Simulation summary

Calculations on Cu3Ge [P63/mmc, #194] with MACE-MPA-0 (machine-learned potential) yield a volume of 12.9 Å³/atom.
With PET-OMAD-S+D3(BJ) (machine-learned potential), we obtain for the (100) surface of Sr2TeH2 [I4/mmm] (12.3 Å film) a surface energy of 1.18 J/m^2.
Calculations on TaW4Mo [P21/m, #11] with DFT-r2SCAN yield an a of 5.524 Å, a b-axis length of 4.497 Å and a c of 7.799 Å.
With DFT-PBEsol, we obtain for SrCaCu2O4 [I4/mmm] a volume of 12.3 Å³/atom.
Calculations on a two-dimensional crystal of FePb2C6N6 [P-3, #147] (1 layer) with TASK yield a VBM depth below vacuum of 4.61 eV.
Calculations on BaAu4As2 (1 0 0) [C2/m, #12] (12.0 Å film) with DFT-r2SCAN yield an average nearest-neighbour interatomic distance of 2.595 Å, a slab thickness between the outermost nuclei of 11.06 Å and a minimum atomic pair distance r_min of 2.402 Å.
With r²SCAN-L, we obtain for a slab cut parallel to the (10-11) plane of Mg2LaAs2 (about 10 Å thick (on the ordered crystal's own axes), with Sb for the outermost As) an electronic density of states near the Fermi level (within about 0.2 eV) of 0.499 states/eV per atom.
With r²SCAN+rVV10, we obtain for an arsenic substitutional on cobalt in full-Heusler MnCo2Ge (12.5% As) an electronic density of states near the Fermi level (within about 0.4 eV) of 0.349 states/eV per atom, a spin polarisation in the vicinity of the Fermi level of 21.69 %, a total spin moment per cell of 22.63 μ_B and a largest atomic spin magnetic moment of 3.492 μ_B.
Calculations on TaW6 (1 0 0) [I4/mmm, #139] (4.8 Å film) with DFT-r2SCAN yield a surface energy of 4.24 J/m^2.
With DFT-HSE06, we obtain for HfPt7 (1 0 0) [I4/mmm, #139] (3.9 Å film) a calculated E_g of 0.00 eV.
With DFT-r2SCAN, we obtain for a zirconium substitutional on titanium (14-fold site) in HfTi3Al2 [P-3m1, #164] (11.1% Zr) an electronic density of states near the Fermi level (within about 0.4 eV) of 0.904 states/eV per atom.
With DFT-r2SCAN, we obtain for Mg4AuZn3 (10-10) [R-3m, #166] (4.0 Å film) a work function Φ of 3.59 eV.
Calculations on V5Pd [C2/m, #12] with SOGGA yield an electronic density of states near the Fermi level (within about 0.4 eV) of 1.053 states/eV per atom.
With DFT-r2SCAN, we obtain for a germanium substitutional on nickel (next to 8 Fe and 4 Mn) in Mn3Fe6PdNi2 [P4mm, #99] (1 in 8) (remark: doubtful) a total spin moment per cell of 118.3 μ_B.
With DFT (LDA), we obtain for an antimony substitutional on phosphorus in monazite-type BiPO4 [P21/c, #14] (1 in 4) a calculated largest energy gap near the Fermi level of 2.777 eV and a calculated energy gap between occupied and unoccupied states of 2.777 eV. In experiments on undoped BiPO4 (P21/c), the band gap is 4.49 eV (powder, diffuse reflectance).
Calculations on a bismuth substitutional on ruthenium in CsCl-type VRu (1 in 16) with r²SCAN+rVV10 yield an electronic density of states near the Fermi level (within about 0.4 eV) of 1.394 states/eV per atom.
Calculations on In3GaAlAsSb4 [Pm, #6] with DFT (LDA) (remark: doubtful: it includes the strain energy of another functional's geometry) yield a formation enthalpy of -0.10 eV/atom.
Calculations on SrPtZn (10-10) [P-62m, #189] (18.8 Å film) with r²SCAN+SOC yield a surface energy of 0.87 J/m^2.
With GAM, we obtain for WIr (1 1 0) [P4/mmm, #123] (5.8 Å film) an electronic density of states near the Fermi level (within about 0.2 eV) of 1.042 states/eV per atom.
Calculations on a titanium substitutional on aluminum in ZnAl2Se4 [I41/amd, #141] (1 in 8) with DFT-HSE06 yield a calculated largest energy gap near the Fermi level of 2.023 eV, a calculated energy gap between occupied and unoccupied states of 2.023 eV, a total spin moment per cell of 1 μ_B and a largest atomic spin magnetic moment of 0.860 μ_B. Experimentally, undoped ZnAl2Se4 (I-4) has a band gap of 3.5 eV (single crystal, 298 K).
Calculations on a nitrogen substitutional on oxygen in La3BiO [R-3m, #166] (1 in 9) with DFT-PBEsol yield an electronic density of states near the Fermi level (within about 0.4 eV) of 1.020 states/eV per atom.
With DFT-r2SCAN, we obtain for CaAuZn2 (0 0 1) [Cmcm, #63] (10.2 Å film) a work function Φ of 3.89 eV.
Calculations on SrCuGe (1 0 0) [I41md, #109] (8.6 Å film) with SG4 yield a work function Φ of 3.01 eV.
Calculations on B1 NpSb with DFT-HSE06 yield a calculated E_g of 0.00 eV.
Calculations on a neutral beryllium vacancy defect in Be2Cl3I [Cm, #8] (36-atom cell) with HSE06+D3 (remark: doubtful: the result may have an error that comes from the set-up or the analysis) yield a mean outward relaxation of the nearest neighbours around the defect of 0.193 Å.
With DFT-HSE06, we obtain for a lutetium substitutional on yttrium in MgYCu [P-62m, #189] (5.56% Lu) an electronic density of states near the Fermi level (within about 0.4 eV) of 0.703 states/eV per atom.
With Stillinger-Weber (force field), we obtain for CdHgZn2S3Se [Cm, #8] a compression modulus of 71 GPa.
Calculations on a neutral arsenic antisite on the niobium site (site 1 of 6) in TaNb3AsP3 [Cm, #8] (32-atom cell, from the pure elements) with DFT-r2SCAN yield an energy of formation of 4.84 eV.
With DFT-r2SCAN, we obtain for Y2MnZrS6 [R3, #146] a largest atomic spin magnetic moment of 4.409 μ_B.
With r²SCAN+SOC, we obtain for a neutral Ge vacancy (next to 2 C and 2 Si) in Ge5Si9C2 [Pmm2] (32-atom cell) an electronic density of states near the Fermi level (within about 0.4 eV) of 0.121 states/eV per atom.
Calculations on a two-dimensional crystal of In2Si2TeS5 with vdW-DF3-opt2 yield a calculated E_g of 1.57 eV.
With DFT-r2SCAN, we obtain for neutral lithium at an interstitial site in Mg2Cd3Se2Te3 [Cm, #8] (30-atom cell) a displacement d_max of the most displaced host atom of 0.247 Å.